Simulation summary

| compound | symmetry | case | theory | remark | result | measured |
|---|---|---|---|---|---|---|
| Ca2CuGe | Amm2 | - | r2SCAN meta-GGA | - | density 3.66 g/cm³; energy above competing phases 112 meV/atom; cohesive energy 3.42 eV/atom; states at Fermi level 0.50 per eV per atom | - |
| HgO | P3_221 | interstitial H atom | the study of a defect (r2SCAN+rVV10, against HSE06's band edges) | - | formation energy of interstitial H⁺ at the valence-band top -1.33 eV; defect's formation energy in mid-gap, under the growth that favours it 0.32 eV | - |
| Ba3Nb2O7 | I4/mmm | - | r2SCAN meta-GGA | - | elongation of the equilibrium shape 1; flatness of the equilibrium shape 2.04; share of the equilibrium shape on its main form of face 50 %; mean surface energy of the equilibrium shape 0.84 J/m²; formation energy of a 5 nm particle -2.953 eV per atom; sphericity of the equilibrium shape 0.83 | - |
| Hf3Sn(114) slab | I4/mmm | - | r2SCAN+rVV10 | - | surface energy 2.06 J/m² | - |
| brannerite-type MgV2O6(111) slab | - | - | r2SCAN meta-GGA | - | surface energy 0.74 J/m² | - |
| hcp Ti(10-10) slab | - | - | r2SCAN meta-GGA | - | surface energy 2.24 J/m² | Ti (P63/mmc): mean surface energy = 1.7 J/m² |
| CuCdGaS3 | Cm | - | HSE06 hybrid DFT | - | calculated band gap 1.46 eV | - |
| BaPd3Au2 | P6/mmm | - | r2SCAN meta-GGA | - | shear modulus 42 GPa; Young's modulus 111 GPa | - |
| rutile SnO2 | P42/mnm | Cl on O's site | a hydrogen-like model (on r2SCAN's band mass) | a hydrogen-like estimate | defect's donor level by HSE06, below the conduction-band bottom 0.02 eV; defect's deepest level by HSE06, from the nearer band edge 0.02 eV | - |
| ScAlCO | P6_3mc | - | HSE06 hybrid DFT | - | calculated least direct gap 3.47 eV; density 3.59 g/cm³; energy above competing phases -30 meV/atom | - |
| Pd2AgAl | P4/mmm | - | r2SCAN meta-GGA | - | density 9.59 g/cm³; energy above competing phases 2 meV/atom; cohesive energy 4.29 eV/atom; states at Fermi level 0.28 per eV per atom | - |
| wurtzite InP | P6_3mc | Be substituting for In | the study of a defect (r2SCAN, against HSE06's band edges) | - | defect's formation energy in mid-gap, under the growth that favours it 0.61 eV | - |
| Ti3Cr2Ge3 | P63/mcm | - | r2SCAN+rVV10 | - | density 6.47 g/cm³; energy above competing phases 30 meV/atom; cohesive energy 4.80 eV/atom; states at Fermi level 0.87 per eV per atom | - |
| ZrRhSi(101) slab | Pnma | - | r2SCAN meta-GGA | - | work function 3.57 eV | - |
| Lu2ZrO5 | P1 | - | r2SCAN meta-GGA | - | formation energy -3.80 eV per atom | - |
| Y3GaO6 | Cmc2_1 | - | a fit to the RPA's screening (on r2SCAN's bands) | - | inverse range of the screening 1.43 Å⁻¹ | - |
| HgTl2O | R3m | - | HSE06 hybrid DFT | - | calculated band gap 0.69 eV | - |
| Pt2Bi3 | P63/mmc | (0001) surface | RPBE | - | adsorption energy of OH by RPBE 0.63 eV; adsorption energy of OOH by RPBE 3.91 eV; adsorption energy of OH less that of OOH by RPBE -3.277 eV | - |
| MgNiGeO4 | Pnma | - | r2SCAN+U | the magnetic order is undecided | magnetic moment 0.29 μB per atom | - |
| Lu2Fe3Al(0001) slab | R-3m | - | r2SCAN meta-GGA | - | surface energy 1.79 J/m² | - |
| NaSbI4 | P2/c | - | r2SCAN+rVV10 | - | volume 39.1 Å³ per atom | - |
| AlTi3N4 | Pm-3m | - | r2SCAN meta-GGA | - | volume 9.3 Å³ per atom | - |
| W7Mo24Pt | Fm-3m | - | a learned potential, quasi-harmonic to first order, on a structure that the potential relaxed and DFT didn't | - | thermal expansion along c at 300 K by a learned potential 5.0 10⁻⁶/K | - |
| Li2Co3NbO8 | P6_3mc | neutral missing O atom | r2SCAN+rVV10 | - | change of the net moment by a vacancy 0.00 μB | - |
| CaNbB4 | P6/mmm | - | GGA-PBEsol | - | formation energy -0.59 eV per atom | - |
| CdInPSe | R3m | Mg substituting for In | a hydrogen-like model (on r2SCAN+rVV10's band mass) | a hydrogen-like estimate | defect's acceptor level, above the valence-band top 0.05 eV; defect's deepest level, from the nearer band edge 0.05 eV | - |
| MgO | F-43m | spin-paired calculation | r2SCAN meta-GGA | - | density 2.82 g/cm³; cohesive energy 5.10 eV/atom | MgO (Fm-3m): cohesive energy = 5.2 eV per atom (with the zero-point energy taken out); MgO (periclase, Fm-3m): density = 3.58 g/cm³ (298 K) |
| Ca2Ge7O16 | P-4b2 | Fe substituting for Ge | the study of a defect (r2SCAN, against HSE06's band edges) | - | defect's formation energy in mid-gap, under the growth that favours it 1.13 eV | - |
| In2GeSe | I-42d | - | HSEsol | - | volume 28.7 Å³ per atom | - |
| Cu5V2O10 | P-1 | - | r2SCAN+U+rVV10 | the magnetic order is undecided | magnetic moment 0.00 μB per atom | - |
| TlLaP2S6 | P21/c | - | r2SCAN meta-GGA | - | formation energy -1.00 eV per atom | - |
| Hg7Zn24SiSe32 | Cm | - | HSEsol | - | calculated band gap 0.79 eV | - |